Calculated properties

At the PBEsol level, ordered CdS₀.₅Se₀.₅ [R3m] (-3% biaxial epitaxial strain on (0001), i.e. {111} referred to the cubic parent cell) shows a calculated largest eigenvalue gap in the neighborhood of the Fermi level of 0.517 eV and a calculated gap between the highest occupied and lowest unoccupied levels of 0.517 eV.

At the HSE06@PBE level, a (101̄0)-oriented Li₂HCl surface [R3̄m] (4.8 Å thick film) shows an electron affinity of 1.9 eV.

According to PBEsol, O substituting for N in BN [F-43m] (1 in 27) has a ΔE_sub of 2.1 eV.

At the PBEsol level, Ga2Se3 [R-3c] shows a volume of 21 Å³/atom. In experiments on Ga2Se3 (Cc), the volume is 24.56 Å³/atom (diffraction).

At the HSE06@PBE level, a (010)-oriented ordered Sn₀.₅Si₀.₅O₂ surface [Cmmm] (9.7 Å thick film) shows an electron affinity of 5.2 eV.

According to PBEsol, Ga3BP4 [P-43m] has an empirical-model Hv of 9.779 GPa, a speed of sound (longitudinal, polycrystalline) of 6.782 km/s, a polycrystalline transverse sound velocity of 4.004 km/s and a θ_D from elastic constants of 507.1 K.

According to PBEsol, the neutral In vacancy in ordered In₀.₅Ga₁.₅O₃ [R3] (supercell size: 40 atoms) has a total spin magnetic moment of the cell of 3 μ_B and a largest local spin magnetic moment μ_spin of 0.309 μ_B.

At the r2SCAN level, Li₈Na₄HgPb₃ [Pm3̄m] shows a DOS near E_F (about ±0.4 eV) of 0.337 states/eV per atom.

At the PBEsol level, CoNi [R3̄m] shows an a of 2.440 Å, a lattice constant c of 12.05 Å, a crystal density of 9.427 g/cc, a mean nearest-neighbor separation of 2.440 Å and a closest atom–atom distance of 2.440 Å.

At the PBEsol level, HfTi₅C₃N₃ [Pm] shows a DOS near E_F (about ±0.4 eV) of 0.313 states/eV per atom.

At the PBEsol level, a (112̄0)-oriented Ag₂PdSn surface [P3m1] (6.1 Å thick film) shows a calculated bandgap energy of 0.0 eV.

According to HSE06@PBE, a (100)-oriented Cd₂HgSSe₂ surface [Imm2] (4.3 Å thick film) has a calculated bandgap energy of 2.4 eV.

According to PET-OMAD-S (machine-learned potential), TaNb₂V₃N₆ [Amm2] has a Hill-averaged shear modulus G_H of 181.8 GPa, a modulus of elasticity (Hill average) of 455.8 GPa, a max. Γ phonon freq. (computed cell) of 724.6 1/cm, a ΔE_mix vs. P6̄2m TaNb₅N₆ and P6̄2m TaV₅N₆ of 25.79 meV atom⁻¹, a ν_H of 0.254 and a speed of sound (longitudinal, polycrystalline) of 7.889 km/s.

According to HSE06@PBE, a (112̄0)-oriented α-LiGaO₂ surface (4.4 Å thick film) has a calculated E_g (direct) of 3.706 eV. Experiment gives bulk LiGaO2 (Pna21) a band gap of 5.6 eV (powder, optical band gap).

According to PBEsol, a neutral Hf vacancy in Hf2Ge [I4/mcm] (24-atom cell, Ge-rich) (remark: doubtful: it includes the strain energy of another functional's geometry) has an energy of formation of 3.2 eV.

At the RPBE+D3 level, the neutral Au vacancy in Li₂AuP [P3̄m1] (72-atom supercell, +1.2% in-plane biaxial strain, (0001)-oriented in the ordered crystal's frame) shows a DOS near E_F (about ±0.4 eV) of 0.084 states/eV per atom.